Calculated properties

DFT (PBEsol) gives TiSiC2 (P3m1) a C13 of 136.5 GPa, a C33 of 187.8 GPa, a C44 of 71.97 GPa, a Poisson's ratio (Voigt–Reuss–Hill average) of 0.311, a polycrystalline P-wave velocity of 8.852 km s⁻¹ and a shear sound speed (polycrystalline) of 4.640 km s⁻¹.
r2SCAN meta-GGA gives CuAl2-type Ta₂Ni a near-Fermi-level density of states (DOS, window half-width ≈ 0.2 eV) of 0.868 states/eV per atom.
DFT (PBEsol) predicts that cubic BaF₂ (Fm3̄m) (remark: without LO-TO splitting) has a highest-frequency Γ mode without LO–TO splitting of 248 1/cm. In experiments on BaF2 (Fm-3m), the highest zone-centre phonon is 240.9 cm⁻¹ (fluorite, single crystal, 300 K, Raman spectroscopy).
DFT (PBE) predicts that layered LiRhO2 (R-3m) (-1% biaxial strain in the (0001) plane) has a volume of 9.8 Å³ per atom.
DFT (PBEsol) predicts that B1 BaTe (uniaxial strain ∥ [110]: -0.75%) has a K_0 of 33 GPa. Experimentally, unstrained BaTe (rock-salt, Fm-3m) has a bulk modulus of 30.5 GPa.
DFT (PBEsol) gives InAl₃P₂As₂ (P4̄m2) (remark: without LO-TO splitting) a highest-frequency Γ mode without LO–TO splitting of 418 1/cm.
DFT (PBEsol) predicts that layered LiCoO₂ (R3̄m) (pressure: 3 GPa) has a cell parameter a of 2.803 Å, a c-axis lattice parameter of 13.69 Å, a crystal density of 5.234 g/cm³, a mean NN distance of 1.943 Å, a shortest O–X distance (X in the first shell) of 1.903 Å and a longest center-to-vertex distance in the O coordination polyhedron of 2.064 Å. As measured, LiCoO2 (R-3m) at ambient pressure has a density of 5.1 g/cm³. As measured, LiCoO2 (hexagonal layered, R-3m) at ambient pressure has a = 2.805, c = 14.06 Å.
PET-OMAD-S (machine-learned potential) gives L12 NaPb₃ a volume of 28.6 Å³ per atom. Measurements on it find a volume of 29.13 Å³/atom (diffraction).
DFT-LDA gives Heusler HfCu₂Al (Fm3̄m) a C44 of 78.50 GPa, a Poisson's ratio (Voigt–Reuss–Hill average) of 0.340, a polycrystalline P-wave velocity of 4.905 km s⁻¹, a shear sound speed (polycrystalline) of 2.417 km s⁻¹ and a θ_D from elastic constants of 334.9 K.
PBE+D3(BJ) gives Si₂N₂O (Cmc2₁) (pressure: 12 GPa) a calculated energy band gap of 5.72 eV.
DFT-LDA gives H-phase Ti₂AlC a volume of 13.3 Å³ per atom.
DFT (PBEsol) predicts that the Ba-Zn compound BaZn (Pm3̄m) (in the unit cell of BaCd) has a bulk resistivity at room temperature of 31.3 micro-ohm cm.
DFT (PBEsol) predicts that Li₃Sb (lithium antimonide) (Fm3̄m) (uniaxial strain ∥ [111]: +1%) (remark: without LO-TO splitting) has a highest-frequency Γ mode without LO–TO splitting of 344 1/cm.
PET-OMAD-S (machine-learned potential) predicts that TiB2 (P6/mmm) (on the lattice of MgB2) has a Hill-averaged shear modulus G_H of 182.1 GPa, a polycrystalline Young's modulus (Hill) of 398.3 GPa, a C11 of 509.6 GPa, a C12 of 57.92 GPa, a C13 of 21.82 GPa and a C33 of 302.7 GPa. In experiments on unstrained TiB2 (P6/mmm), the shear modulus is 263 GPa (isotropic average), the Young's modulus is 570 GPa (ceramic, hot-pressed), the C12 is 48 GPa (single crystal, dynamic resonance), the C13 is 95.25 GPa (single crystal, 300 K) and the C33 is 432 GPa (single crystal, dynamic resonance). In experiments on unstrained TiB2 (hexagonal, P6/mmm), the C11 is 690 GPa (single crystal, 298 K).
DFT (PBEsol) predicts that wurtzite ZnO (P63mc) has a lowest Γ-point phonon frequency excluding acoustic modes (imaginary reported as negative) of 94.81 1/cm, an average κ_L at room temperature of 47.64 W/m·K, a κ_ph(300 K) perpendicular to the c axis of 45.38 W/m·K, a κ_L,c(300 K) of 52.16 W/m·K and an average lattice thermal conductivity of the isotopically pure crystal at room temperature of 53.01 W/m·K. In experiments on it, the thermal conductivity is 60 W/(m K) (300 K), the thermal conductivity is 60 W/(m K) (wurtzite, in the basal plane) and the thermal conductivity is 54 W/(m K) (single crystal, along c, 300 K).
PET-MAD-S 1.6 (machine-learned potential) gives hcp Ag (+0.5% biaxial strain parallel to (0001)) a lowest Γ-point phonon frequency excluding acoustic modes (imaginary reported as negative) of 67.57 1/cm.